Simulation summary

[rVV10] ScGeTaO6(100) slab in P42nm, #102, 9.3 Å film: ionization potential (IP) = 7.86 eV
[r2SCAN+D3(BJ)] BeZnS2 in Pmc21, (010) surface, 12.5 Å film: ionization potential (IP) = 6.24 eV
[DFT (r2SCAN)] CsVCl6(010) slab in C2/m, #12, 10.3 Å film: ionization potential (IP) = 7.42 eV
[r2SCAN+rVV10] MgSnAt4, neutral At vacancy (next to 1 Mg and 2 Sn) in a sheet, 36-atom cell: ionization potential (IP) = 4.74 eV
[DFT (r2SCAN)] Ga3TeSeS, sheet (remark: doubtful): ionization potential (IP) = 5.48 eV
[hybrid DFT (HSE06)] SrMgGe(001) slab in Pnma, #62, 4.2 Å film: ionization potential (IP) = 2.50 eV
[r2SCAN+D3(BJ)] CdCl2-type CdBr2, isolated sheet, 2 layers: ionization potential (IP) = 7.58 eV
[r2SCAN+D3(BJ)] Fr2TlAlF6(110) slab in Fm-3m, #225, 6.4 Å film: ionization potential (IP) = 7.00 eV
[HSE06+D3(BJ)] ordered Sb2Se0.5Te2.5 in P2/m, #10, isolated sheet, 2 layers: ionization potential (IP) = 4.97 eV
[DFT-PBEsol] HgInPSe(11-20) slab in R3m, #160, 8.4 Å film: ionization potential (IP) = 5.37 eV
[r2SCAN+rVV10] FePbO3 in R-3, #148, isolated sheet, 2 layers: ionization potential (IP) = 4.05 eV
[TPSS] SnFBr in P21/m, #11, isolated sheet, 3 layers (remark: doubtful: the cells may differ in a second way, such as a distortion that only some of them made, so their differences needn't come from the stated change): ionization potential (IP) = 5.54 eV
[DFT (LDA)] Pb3Sn2SeTe4 in I4/mmm, (110) surface, 9.5 Å film: ionization potential (IP) = 4.46 eV
[DFT (r2SCAN)] AgZnPO4 in I-4, (100) surface, 10.2 Å film: ionization potential (IP) = 7.16 eV
[DFT-PBEsol] CaP4(010) slab in P21/c, #14, 12.9 Å film: ionization potential (IP) = 4.37 eV
[DFT (LDA)] ZrSe2 in R-3m, sheet, 1 layer: ionization potential (IP) = 5.82 eV; vs measured: ZrSe2 (P-3m1): ionisation energy 6.12 eV (single crystal, (001) face, photoemission)
[r2SCAN+D4] GaAl2B2As5 in R3m, (11-20) surface, 3.8 Å film: ionization potential (IP) = 5.64 eV
[DFT-PBEsol] Rb2LiVS4(010) slab in Fddd, #70, 13.0 Å film: ionization potential (IP) = 5.12 eV
[hybrid DFT (HSE06)] AgInSe2 in Pna21, (010) surface, 12.8 Å film: ionization potential (IP) = 6.13 eV
[HISS] alpha-cristobalite GeO2(101) slab in P41212, #92, 12.3 Å film: ionization potential (IP) = 10.44 eV
[hybrid DFT (HSE06)] Y4N2S2Se(010) slab in C2/m, #12, 3.8 Å film: ionization potential (IP) = 6.10 eV
[DFT (r2SCAN)] Mg2ZnTe3(010) slab in Cc, #9, 6.7 Å film: ionization potential (IP) = 5.93 eV
[DFT-PBEsol] MgCN2(11-20) slab in P63/mmc, #194, 6.5 Å film: ionization potential (IP) = 5.48 eV
[hybrid DFT (HSE06)] Fr5HF4 in I4/m, (001) surface, 12.3 Å film: ionization potential (IP) = 3.79 eV
[hybrid DFT (HSE06)] Sn2OFBr in Cmme, (110) surface, 5.1 Å film: ionization potential (IP) = 5.77 eV
[LAK] LaOAt in P4/nmm, #129, isolated sheet, 1 layer: ionization potential (IP) = 6.10 eV
[r2SCAN+D4+SOC] BaAlSiF(100) slab in P4/nmm, #129, 8.4 Å film: ionization potential (IP) = 3.40 eV
[DFT (LDA)] Rb2NiCl5(100) slab in I4mm, #107, 17.6 Å film: ionization potential (IP) = 6.30 eV
[HISS] La2S3(010) slab in C2/m, #12, 6.3 Å film: ionization potential (IP) = 5.74 eV
[HLE17] SnGe2Se2Te(110) slab in Cmc21, #36, 17.1 Å film: ionization potential (IP) = 5.61 eV
[DFT (LDA)] Pb2SO4F2(001) slab in C2/c, #15, 16.4 Å film: ionization potential (IP) = 5.79 eV
[r2SCAN+D4] N2S3Cl2, substitutional Br on the S site (site 3 of 3) in a sheet, 1 in 15 (remark: doubtful): ionization potential (IP) = 6.06 eV